With r2SCAN+D4, we obtain for monoclinic CdC2N2H10Cl4 (space group No. 14) a G of 9 GPa and an elastic modulus of 24 GPa.
With r2SCAN, we obtain for the (100) surface of Sc2Zr3Ge4 (space group P41212) an E_vac − EF of 3.90 eV.
Calculations on cubic Y31NbAg32 (space group No. 229) with r2SCAN (remark: the magnetic order is undecided) yield a magnetic moment of 0.04 Bohr magnetons per atom.
Calculations on spiroffite (Mn2Te3O8) with r2SCAN yield a magnetic moment of 0.00 Bohr magnetons per atom.
With r2SCAN, we obtain for trigonal MnFe2Co3 (space group No. 164) a G of 127 GPa and an elastic modulus of 315 GPa.
Calculations on rhombohedral YInSe3 (space group No. 160) with r2SCAN+D4 yield a cell volume per atom of 28.9 Å³ per atom.
Calculations on tetragonal Ga2GeS (space group No. 122) with HSE06+D3 yield a magnetic moment of 0.00 Bohr magnetons per atom.
Calculations on triclinic Cu4Mo5O17 (space group No. 2) with DD-RSH-CAM with spin-orbit coupling yield a theoretical bandgap energy of 2.18 eV.
With r2SCAN, we obtain for a neutral Ga vacancy in Y2GaP (space group Cmcm) a vacancy-induced change in total magnetic moment of 0.00 μB.
With r2SCAN, we obtain for a (10-12) slab of hexagonal ScBC (space group No. 194) a surface energy σ of 1.94 J m-2.
With r2SCAN, we obtain for tetragonal PbTi2SnO6 (space group No. 99) a magnetic moment of 0.00 Bohr magnetons per atom.
With r2SCAN, we obtain for tetragonal PbSnO3 (space group No. 87) a cell volume per atom of 17.0 Å³ per atom. As measured, PbSnO3 (Fd-3m) has a volume of 15.39 Å³/atom (diffraction).